Formula  Space group  Method  Average volume per atom [Å³/atom]  experiment
monoclinic C10H12I4N2Pb  P21/c, monoclinic  r²SCAN+rVV10  15  -
cubic Na2Ca3Al2F14  I213, cubic  r2SCAN  13  volume = 12.85 Å³/atom (diffraction)